First-principles data

Sn3SSeTe (I4mm) by PBEsol (remark: doubtful: the gap is so narrow that the bands may be crossed or inverted) -> theoretical smallest direct gap 0.179 eV
ilmenite-type ZnSnO3 (R-3), +3% biaxial strain in the (0001) plane by GLLB-SC -> theoretical band gap 2.95 eV; vs measured: unstrained ZnSnO3 (R-3): optical gap = 3.7 eV (at an unstated temperature, by optical absorption)
NaCl-type hafnium monocarbide by PBEsol -> volume 12.2 Å³/atom
hexagonal close-packed lutetium, biaxially strained by +1% in the (0001) plane by r²SCAN -> strain normal to the (0001) plane -0.385 %
Nb4Hf2C3 (C2/m) by PBE -> density of states within about 0.2 eV of the Fermi level 0.630 states/eV per atom
Sr2HfTiO6 (Amm2), biaxially strained by -0.8% in the (001) plane by PBEsol -> volume 12.8 Å³/atom
GeSiO4 (C2) by PBE -> formation energy -2.10 eV/atom
YCd3 (Fm-3m), pressure: 3 GPa by optB88-vdW -> volume 22.4 Å³/atom; vs measured: YCd3 (Fm-3m) at ambient pressure: volume = 25.45 Å³/atom (diffraction)